Calculations on D019 Sc₃In with LAK yield a spin magnetic moment μS on the scandium atom of 0.45 μ_B. Measurements on Sc3In (P63/mmc) find an ordered moment of 0.051 μB (for Sc, magnetisation). With LAK, we obtain for hexagonal Sc₂Al (space group P6₃/mmc) a spin magnetic moment μS on the scandium atom of 0.27 μ_B. With DFT-PBEsol, we obtain for cubic Laves phase ScCo₂ a spin magnetic moment μS on the scandium atom of 0.00 μ_B and a spin magnetic moment μS on the cobalt atom of 0.00 μ_B. With rev-vdW-DF2, we obtain for hcp Sc (space group P63/mmc) a spin magnetic moment μS on the scandium atom of 0.00 μ_B.